DFT results

Task: estimate the r²SCAN0 result for Na2Te2O7 in Imma.
Answer: net spin moment 0.00 μB per atom

Task: estimate the DFT-HSE06 result for CdGaSbTe in R3m.
Answer: net spin moment 0.00 μB per atom

Q: What does DFT-r2SCAN give for Ga6Co5Fe in Immm?
A: The net spin moment is 0.00 μB per atom.

Q: What does DFT-r2SCAN give for VTi4N4 in I4/m?
A: The net spin moment is 0.15 μB per atom.

Task: estimate the r²SCAN+rVV10 result for MnGe2Se4 in R-3m.
Answer: net spin moment 0.00 μB per atom

Task: estimate the DFT-r2SCAN result for InMoHf2 in P4/mmm.
Answer: net spin moment 0.00 μB per atom

Q: What does r²SCAN+rVV10 give for Al2MgSiN4 in I-42m?
A: The net spin moment is 0.00 μB per atom.

Q: What does r²SCAN+rVV10 give for Si2Se in Imma?
A: The net spin moment is 0.00 μB per atom.

Q: What does DFT-r2SCAN give for Cu2B2SeS3 in C2?
A: The net spin moment is 0.00 μB per atom.

Task: estimate the DFT-r2SCAN result for τ4-Al3FeSi2 in Pbcn.
Answer: net spin moment 0.00 μB per atom

Task: estimate the DFT-r2SCAN result for AlTi4Ge6Si in I-4m2.
Answer: net spin moment 0.00 μB per atom

Task: estimate the r²SCAN+U result for V2WO8 in Cm.
Answer: net spin moment 0.00 μB per atom

Task: estimate the DFT-r2SCAN result for Al3FeY2 in R-3m.
Answer: net spin moment 0.44 μB per atom

Q: What does OFR2 give for Cr3V in Fm-3m?
A: The net spin moment is 0.00 μB per atom.

Task: estimate the DFT-r2SCAN result for Al3V8 in C2/m.
Answer: net spin moment 0.00 μB per atom

Task: estimate the DFT-r2SCAN result for CsCl-type TlCa.
Answer: net spin moment 0.00 μB per atom

Task: estimate the DFT-r2SCAN result for CoMn2Ge in Imm2.
Answer: net spin moment 0.00 μB per atom
Experimentally, CoMn2Ge (F-43m) has a saturation moment per atom of 0.7475 μB (polycrystal, 5 K, SQUID).

Q: What does DFT-r2SCAN give for BeSr2O3 in C2/c?
A: The net spin moment is 0.00 μB per atom.

Q: What does r²SCAN+rVV10 give for SrPd in Cmcm?
A: The net spin moment is 0.00 μB per atom.

Task: estimate the DFT-r2SCAN result for GaCo5Mn6 in Cmmm.
Answer: net spin moment 2.26 μB per atom

Task: estimate the DFT-r2SCAN result for ZnLiNaS2 in P3m1.
Answer: net spin moment 0.00 μB per atom

Task: estimate the DFT-r2SCAN result for ZnPd5Mn2 in Pbam.
Answer: net spin moment 1.12 μB per atom

Q: What does DFT-r2SCAN give for Lu5Pt4 in Pnma?
A: The net spin moment is 0.00 μB per atom.

Q: What does DFT-r2SCAN give for TiBa2OF6 in Cc?
A: The net spin moment is 0.00 μB per atom.